DFT results

molybdenum (Mo) [Im-3m, no. 229], F-O complex (off-center substitutional F at the Mo site, interstitial O), 108-site supercell, F–O distance 2.23 Å, no shared host neighbors, F coordinated by 3 Mo and O by 5 Mo; DFT-r2SCAN (remark: not checked against measurements; may include binding to the vacancy beside F; the interaction reaches far, so further shells and periodic images may matter); Eb (positive if bound) 2.141 eV
antipolar ZrO2 (orthorhombic, Pbca, No. 61) with cation-site occupancies of 12.5% La and 6.25% Si and a compensating O-site vacancy fraction of 3.12%, relaxed lattice parameters and positions (zero stress), one Zr26La4Si2O62 SQS, no configurational averaging; DFT-PBEsol (remark: not checked against measurements); smallest pseudocubic lattice constant 5.087 angstrom; intermediate-length cell edge in the pseudocubic setting 5.149 angstrom; longest edge of the pseudocubic cell 5.293 angstrom
substitutional OH at the Se site in a freestanding GaSe monolayer; r2SCAN+rVV10 + spin-orbit coupling (remark: such values missed their lab check); (+/0) charge transition level above the VBM 1.37 eV; (+/0) charge transition level below the CBM 1.20 eV; vacuum-aligned ε(+1/0) -4.69 eV; (0/−) charge transition level above the VBM 1.55 eV; (0/−) charge transition level below the CBM 1.02 eV; vacuum-aligned ε(0/-1) -4.51 eV
low-density amorphous structure of InGaZnO4 at 5.53 grams per cubic centimetre, Zn atom (bonded to 4 O at 1.88 to 2.06 Å), defect-free, melt-quenched sample 4; HSE06 on r2SCAN geometries (remark: such values missed their lab check; a learned potential made the glass); ⁶⁷Zn quadrupole coupling constant (C_Q) -27.6 MHz
Ti–ligand bond scission in Ti(CH3C(CH2)CH3)(CH3)Cl2* giving Ti(CH3)Cl2* + CH3C(CH2)CH3* over Al-terminated Al3Ti(110); harmonic transition-state theory on r2SCAN+rVV10//rev-vdW-DF2 (remark: the same calculation in rev-vdW-DF2 missed its lab check on barriers; the saddle is mainly another motion than the bond's breaking); lg(k_fwd/s⁻¹) at 200 °C 4.8; lg(k_fwd/s⁻¹) at 300 °C 6.2; lg(k_fwd/s⁻¹) at 400 °C 7.2
CsCl-type LuPd [Pm-3m]; RPBE; unit cell dimension a 3.4836 angstrom [measured: a = 3.415 Å (diffraction)]
L10 TiGa; RPBE (remark: not checked against measurements); total Fermi surface area, summed over both spins 31.1 Å⁻²; vF (Fermi-surface average) 4.62 ×10⁵ m/s; electronic density of states at the Fermi energy, N(EF) 0.724 states/(eV atom)
elementary step acac* + H2O* -> Hacac* + OH* on the Ru(10-15) surface, Hacac: acetylacetone (enol), acac: acetylacetonate; harmonic transition-state theory on RPBE//rev-vdW-DF2; base-10 logarithm of the per-site forward rate constant in s⁻¹ at 200 °C and unit coverages 3.8; base-10 logarithm of the per-site forward rate constant in s⁻¹ at 300 °C and unit coverages 5.1; base-10 logarithm of the per-site forward rate constant in s⁻¹ at 400 °C and unit coverages 6.0; base-10 logarithm of the per-site reverse rate constant in s⁻¹ at 300 °C and unit coverages 5.4
reaction CoCp(CO)2* + H* → Co(CO)2* + CpH* on Co/Si-terminated CoSi2(110); rev-vdW-DF2 (remark: this method missed its lab check; the saddle is only one stage's, and another may be higher; DFT didn't follow the whole path); transition-state energy relative to the separately adsorbed reactants 0.77 eV
amorphous SiOCN with 11% H (modelled as Si40O40N18C10H14), one Ne atom; transition-state theory on r2SCAN+rVV10 (remark: not checked against measurements; the glass is a bond-switching model; uncertain by an order of magnitude or more; a real film may be far more permeable; in some cells the top is approximate, as no saddle converged); common logarithm of the infinite-dilution permeability in mol m⁻¹ s⁻¹ Pa⁻¹ at T = 25 °C (median of 5 supercells) -18.8; common logarithm of the infinite-dilution permeability in mol m⁻¹ s⁻¹ Pa⁻¹ at T = 200 °C (median of 5 supercells) -16.9; common logarithm of the infinite-dilution permeability in mol m⁻¹ s⁻¹ Pa⁻¹ at T = 400 °C (median of 5 supercells) -15.9
reactant complex of the gas-phase reaction MoO2Br2 + Si(OH)(NH2)3 → MoO2(OSi(NH2)3)Br + HBr, singlet; second reactant: a molecular model of a silanol on nitride; surface modeled: silicon nitride; ωB97M-V//ωB97X-D3(BJ) (remark: not checked against measurements); enthalpy relative to the separated reactants at 298 K -89.8 kJ/mol
Mg and Ti co-doped wurtzite AlN (16.7% and 16.7% of cation sites, respectively), relaxed lattice parameters and positions (zero stress), one Al32Mg8Ti8N48 SQS, no configurational averaging; DFT-PBEsol (remark: the same calculation in r2SCAN+rVV10 missed its lab check); electromechanical coupling factor kt² 13.0 %